{"formula": "Ta2Br", "sg": "C2/m", "xc": "DFT (PBEsol)", "density of states within about 0.2 eV of the Fermi level [states/eV per atom]": 0.695, "mean Fermi velocity [10⁵ m/s]": 4.046, "shear modulus (Hill average) [GPa]": 59.41, "Young's modulus (Hill average) [GPa]": 153.5, "Poisson's ratio (Hill average)": 0.291, "longitudinal speed of sound in a polycrystal [km/s]": 3.915}
{"formula": "In4Sb3I3", "sg": "P2/m", "case": "-2.25% biaxial strain in the (001) plane", "xc": "DFT (PBEsol)", "volume [Å³ per atom]": 32.1}
{"formula": "rocksalt MgO", "xc": "SevenNet-l3i5 (machine-learned potential)", "shear modulus (Hill average) [GPa]": 99.48, "Young's modulus (Hill average) [GPa]": 239.4, "elastic constant C11 [GPa]": 240.3, "elastic constant C12 [GPa]": 81.47, "elastic constant C44 [GPa]": 115.6, "Poisson's ratio (Hill average)": 0.203, "experiment": "shear modulus = 130 GPa (periclase, 298 K), Young's modulus = 310 GPa (ceramic, typical value), C11 = 297.08 GPa (single crystal, 298 K), C12 = 94 GPa, C44 = 148 GPa (single crystal, 293 K, ultrasonic), Poisson's ratio = 0.18 (295 K, Voigt-Reuss-Hill average of measured elastic constants)"}
{"formula": "KNa2SbI6", "sg": "P4/m", "xc": "PBE+D3(BJ)", "formation energy [eV per atom]": -1.05}
{"formula": "SeS2", "sg": "C2", "case": "+2% biaxial strain in the (010) plane", "xc": "PBE+D3(BJ)", "calculated smallest direct gap [eV]": 1.274}
{"formula": "WNb2", "sg": "P-3m1", "xc": "DFT (LDA)", "lowest optical phonon at the zone centre (negative if imaginary) [cm⁻¹]": 149.3}
{"formula": "Cs2Se3", "sg": "Cmc21", "case": "lattice fixed to that of Cs2Te3", "xc": "DFT (PBEsol)", "mean distance to the nearest neighbour [Å]": 2.873, "mean distance from the Se site to its first shell of neighbours [Å]": 2.388}
{"formula": "PrVB2", "sg": "Pnma", "xc": "DFT (PBE)", "volume [Å³ per atom]": 15.5}